Simulation summary

Q: What does r2SCAN+D3(BJ) give for WMoS2Se2 (Pm)?
A: The minimum first-shell distance around W is 2.400 Å and the maximum first-shell W–neighbour separation r_max is 2.526 Å.

Task: estimate the r2SCAN+rVV10 result for ordered Sn0.625Ge0.375O (Imm2) ((001) plane strained biaxially by +1.5%).
Answer: cell volume per atom 16.2 Å^3/atom

Task: estimate the revPBE result for W6PtAl (Pm-3).
Answer: average DOS within approximately ±0.2 eV of the Fermi level 0.417 states/eV per atom

Task: estimate the rev-vdW-DF2 result for SnO (Pmn21) (remark: doubtful).
Answer: length of lattice vector c 3.860 Å

Task: estimate the PBE result for Au3Zn (Pm-3m).
Answer: cell volume per atom 17.3 Å^3/atom
Measurements on Au3Zn (Cmce) find a volume of 16.26 Å³/atom (diffraction).

Task: estimate the PBEsol result for Cs3ZnCl5 (I4/mcm) (uniaxial [110] strain of +1.5%) (remark: doubtful).
Answer: hole effective mass mh* harmonically averaged over directions 2.181 m₀

Q: What does PBE+D3(BJ) give for Ta2SiS2 (R-3m) (-1% biaxial strain in the (0001) plane)?
A: The ε⊥ (normal to the (0001) plane) is 0.858 %.

Q: What does r2SCAN give for Ti2TaMoAl12 (P4/mmm)?
A: The average DOS within approximately ±0.4 eV of the Fermi level is 0.285 states/eV per atom.

Task: estimate the GFN1-xTB (tight binding) result for ordered Si0.5Sn0.5 (P-3m1).
Answer: bulk modulus 56 GPa

Q: What does PET-OMat-S (machine-learned potential) give for Li2SrGa2 (I4/mmm) ((001) plane strained biaxially by +1%)?
A: The cell volume per atom is 22.7 Å^3/atom.

Task: estimate the LDA result for WSiC2 (P63mc) (remark: without LO-TO splitting).
Answer: maximum zone-center phonon frequency (no LO-TO splitting) 791 cm-1

Task: estimate the rev-vdW-DF2 result for ordered Hf0.5Zr0.5O2 (P-4m2) (under an applied pressure of 2 GPa) (remark: doubtful).
Answer: hole effective mass mh* harmonically averaged over directions 1.576 m₀

Q: What does PBE+D3(BJ) give for NbReS2Te2 (P-6m2)?
A: The average DOS within approximately ±0.2 eV of the Fermi level is 0.551 states/eV per atom.

Q: What does PET-MAD-S 1.6 (machine-learned potential) give for ordered Si0.5Ge0.25Sn0.25 (Pmm2) ((001) plane strained biaxially by +3%, remaining dimensions unchanged)?
A: The strain energy Es is 19.67 meV atom⁻¹ and the ⟨σ∥⟩ (tension positive) is 4.086 GPa.

Task: estimate the revPBE result for ordered Mg1.5Zn1.5P2 (P-43m).
Answer: calculated direct band gap 0.835 eV

Q: What does r2SCAN give for InAl2P2As (P3m1)?
A: The lattice parameter a is 4.019 Å, the length of lattice vector c is 9.860 Å, the ρ_calc is 3.681 g/cc and the mean nearest-neighbor separation is 2.422 Å.

Q: What does SCAN give for RhCo4 (R-3m) (+1.5% uniaxial strain along [0001])?
A: The magnetic moment per atom is 1.62 μB per atom.

Q: What does SCAN give for ordered W0.5Mo0.5S2 (P-6m2)?
A: The hole effective mass mh* harmonically averaged over directions is 0.717 m₀.

Task: estimate the PBEsol result for PbFCl-type LaSF.
Answer: lattice parameter a 4.001 Å, length of lattice vector c 6.898 Å, ρ_calc 5.712 g/cc and mean nearest-neighbor separation 2.668 Å
When LaSF (P4/nmm) is measured, a = 4.04, c = 6.97 Å (diffraction) and the density is 5.581 g/cm³ (tetragonal PbFCl type, X-ray density).

Q: What does GW (G0W0@PBE) give for AuAlF4 (Cmmm)?
A: The calculated bandgap is 2.81 eV.

Q: What does revPBE give for alpha-quartz SiO2 (remark: doubtful)?
A: The hole effective mass mh* harmonically averaged over directions is 3.196 m₀.

Task: estimate the PET-OMat-S (machine-learned potential) result for W2MoCrC4 (Pmm2) (Pmm2 order with 22% unlike pairs).
Answer: E − E(Pmm2 order, 44% unlike pairs) 0.099 meV atom⁻¹

Task: estimate the SevenNet-0 (machine-learned potential) result for AuBO2 (P3m1).
Answer: cell volume per atom 10.3 Å^3/atom

Q: What does PBEsol give for TaWTi6C8 (P2/m) (uniaxial [010] strain of -1.5%)?
A: The lattice parameter a is 5.308 Å, the unit-cell parameter b is 3.008 Å, the length of lattice vector c is 10.18 Å, the ρ_calc is 7.767 g/cc, the mean nearest-neighbor separation is 2.143 Å and the minimum first-shell distance around C is 2.130 Å.

Task: estimate the r2SCAN result for Zr4Pt3NiGe4 (R3m).
Answer: heat of formation -1.05 eV atom⁻¹

Task: estimate the HSE06@PBE result for LiC (Immm) ((001) plane strained biaxially by -2%).
Answer: calculated bandgap 4.49 eV

Task: estimate the PET-OMat-S (machine-learned potential) result for In3PAs2 (I-4m2) (remark: without LO-TO splitting).
Answer: maximum zone-center phonon frequency (no LO-TO splitting) 286 cm-1

Task: estimate the PBEsol result for Rb2Se3 (Cmc21) (uniaxial [010] strain of -2.25%) (remark: doubtful).
Answer: hole effective mass mh* harmonically averaged over directions 1.313 m₀

Task: estimate the PBE+D4 result for Zn4Se2STe (Pm) ((010) plane strained biaxially by +1.5%, remaining dimensions unchanged).
Answer: electron band mass 0.10 m₀

Task: estimate the r2SCAN result for Ga4B2N3As3 (Cm).
Answer: heat of formation -0.01 eV atom⁻¹

Q: What does MACE-MPA-0 (machine-learned potential) give for LiAg3Rh2O6 (C2/m) (+3% uniaxial strain along [001])?
A: The strain energy Es is 5.154 meV atom⁻¹ and the axial stress under uniaxial loading (tensile positive) is 4.367 GPa.

Q: What does r2SCAN+rVV10 give for ordered Sn0.5Si0.5O2 (R-3m) (under an applied pressure of 8 GPa)?
A: The electron band mass is 0.60 m₀.